compound; space group; case; functional; remark; ω_max(Γ) [cm⁻¹]; experiment
orthorhombic Ni₅Co₃Al₈; Pmmm; -; SevenNet-l3i5 (machine-learned potential); without LO-TO splitting; 330; -
tetragonal rutile SnO₂; -; (001) biaxial strain, ε∥ = +1.5%, ε⊥ = 0; PET-MAD-S 1.6 (machine-learned potential); without LO-TO splitting; 724; unstrained SnO2 (P42/mnm): highest zone-centre phonon = 781 cm⁻¹ (Raman)
AlP; -; 2D form; DFT (LDA); without LO-TO splitting; 541; -
hexagonal TaGe; P6₃/mmc; -; DFT-PBE; without LO-TO splitting; 290; -
cubic HfSiO₄; F-43m; at 1.5 GPa; DFT-PBEsol; "doubtful; without LO-TO splitting"; 1092; HfSiO4 (I41/amd) at ambient pressure: highest zone-centre phonon = 1018 cm⁻¹ (Raman spectroscopy)
tetragonal TiHfCN; P4/mmm; -; DFT-PBE; without LO-TO splitting; 610; -
rhombohedral Sn₂CGe; R3m; -; PET-MAD-S 1.6 (machine-learned potential); without LO-TO splitting; 559; -
rock salt BaS; -; -; DFT (r2SCAN); without LO-TO splitting; 148; highest zone-centre phonon = 150 cm⁻¹ (infrared reflection TO mode)
Mg2Sb; Fm-3m; -; DFT-PBE; without LO-TO splitting; 173; -
orthorhombic GeSiO₄; Cmmm; -; PET-OMat-S+D3(BJ) (machine-learned potential); without LO-TO splitting; 862; -
monoclinic GaAl₃Sb₂As₂; Pm; +2% uniaxial deformation along [010]; DFT (r2SCAN); without LO-TO splitting; 353; -
CdBe4Se5; I-4m2; -; DFT-PBEsol; without LO-TO splitting; 579; -
Ge7Si; Amm2; -; PET-OMAD-S (machine-learned potential); without LO-TO splitting; 375; -
GaSe; -; 2D form, under an in-plane biaxial strain of +4%; DFT-PBEsol; without LO-TO splitting; 296; -
MgAg2In; Fm-3m; -; DFT-PBEsol; without LO-TO splitting; 214; -
cubic NiFe; Pm-3m; -; DFT-PBE; without LO-TO splitting; 216; -